First-principles data

Experiment gives Np3Te4 (I-43d) a volume of 29.71 Å³/atom (diffraction). When the neptunium telluride Np3Te4 (I-43d) is calculated with LDA, the cell volume per atom is 26 Å3/atom.
When HfTiNbGe (P4mm) is calculated with r²SCAN, the computed bandgap is 0.0 eV.